Computed values

RuCo3Si8 (R-3m, No. 166), at 4 GPa
functional: r2SCAN
atomic volume: 13 Å³/atom

PtNi3GeSi3 (Pm, No. 6)
functional: BLYP
atomic volume: 14 Å³/atom

MgZnO2 (Cm, No. 8)
functional: LDA
atomic volume: 11 Å³/atom

SnGeSi14 (P-42m, No. 111)
functional: GFN1-xTB (tight binding)
atomic volume: 23 Å³/atom

CuPt-ordered Ga2AsSb (R3m, No. 160)
functional: PBE
atomic volume: 27 Å³/atom

HfZr2TiO8 (Cm, No. 8), at 12 GPa
functional: PBE
atomic volume: 13 Å³/atom

Co3NiSi8 (Pm-3m)
functional: GFN1-xTB (tight binding)
atomic volume: 14 Å³/atom

rubidium auride (Pm-3m, No. 221), +0.75% biaxial strain in the (001) plane
functional: RPBE
atomic volume: 43 Å³/atom
measured: unstrained RbAu (Pm-3m): volume 34.64 Å³/atom (diffraction)

SrAl2GeO6 (P4/mmm, No. 123), at 2 GPa
functional: PBEsol
atomic volume: 10 Å³/atom

CdInGaTe4 (P222, No. 16)
functional: PBEsol
atomic volume: 33 Å³/atom

Al4P2AsSb (Pmm2), +2% uniaxial strain along [010]
functional: PBEsol
atomic volume: 23 Å³/atom

CuAlSn2P4 (I-4, No. 82)
functional: PET-MAD-S 1.6 (machine-learned potential)
atomic volume: 22 Å³/atom

Al4TeSeP2 (Fmm2), at 6 GPa
functional: PBEsol
atomic volume: 18 Å³/atom

HfTi3O8 (Cm, No. 8), -1.5% biaxial strain in the (001) plane
functional: PBE
atomic volume: 13 Å³/atom

Ge2SbGaTe5 (P3m1, No. 156), -3% biaxial strain in the (0001) plane
functional: rev-vdW-DF2
atomic volume: 28 Å³/atom

CdMg2ZnTe4 (P-42m, No. 111), -1% uniaxial strain along [100]
functional: PBEsol
atomic volume: 32 Å³/atom

Cs2TaNbO6 (Pmm2, No. 25), -3.6% biaxial strain in the (001) plane
functional: PET-MAD-S 1.6+D3(BJ) (machine-learned potential)
atomic volume: 17 Å³/atom

cubic BAs (F-43m), at 4 GPa
functional: GFN1-xTB (tight binding)
atomic volume: 13 Å³/atom
measured: BAs (F-43m) at ambient pressure: volume 13.63 Å³/atom (diffraction)

MnVO4 (Cmmm, No. 65), -2% biaxial strain in the (001) plane
functional: PET-OMat-S (machine-learned potential)
atomic volume: 10 Å³/atom

Ti2Ta2NbCo5 (P4/mmm, No. 123), +3% biaxial strain in the (110) plane
functional: PBEsol
atomic volume: 13 Å³/atom

MgCu2Se2 (P-4m2), -0.5% uniaxial strain along [100]
functional: PBE+D3(BJ)
atomic volume: 19 Å³/atom

Ni2GeSi (Pmn21, No. 31), +2% biaxial strain in the (001) plane
functional: PET-OMat-S (machine-learned potential)
atomic volume: 13 Å³/atom

Sc4AlN5 (Immm), +2.4% biaxial strain in the (010) plane
functional: PET-MAD-S 1.6 (machine-learned potential)
atomic volume: 11 Å³/atom

rutile-type zirconium dioxide (P42/mnm, No. 136), +1.2% biaxial strain in the (001) plane
functional: rigid-ion Morse (force field)
atomic volume: 13 Å³/atom
measured: unstrained ZrO2 (P21/c): volume 11.88 Å³/atom (diffraction)